{"compound": "Cr2IrN", "space_group": "No. 164", "method": "r²SCAN", "computed bandgap [eV]": 0.00}
{"compound": "Os2SbAsTe2", "space_group": "P21", "method": "HSE", "computed bandgap [eV]": 1.26}
{"compound": "ferric oxyhydroxide", "space_group": "No. 44", "method": "HSE", "computed bandgap [eV]": 3.82}
{"compound": "Zr3Nb2N6", "space_group": "No. 12", "method": "r²SCAN", "computed bandgap [eV]": 0.00}
{"compound": "germanium monosulfide", "space_group": "No. 160", "system": "start: r²SCAN", "method": "GW (G₀W₀@r²SCAN)", "computed bandgap [eV]": 0.62, "measured": "GeS (orthorhombic, Pnma): band gap = 1.8 eV"}
{"compound": "PH4F", "space_group": "No. 160", "method": "r²SCAN+D4", "computed bandgap [eV]": 5.90}
{"compound": "YCuTe2", "space_group": "Pnma", "method": "HSE", "computed bandgap [eV]": 1.21, "measured": "YCuTe2 (low-temperature trigonal, P-3m1): band gap = 0.6 eV (ceramic)"}
{"compound": "TlCdVO4", "space_group": "No. 173", "method": "r²SCAN", "computed bandgap [eV]": 3.67}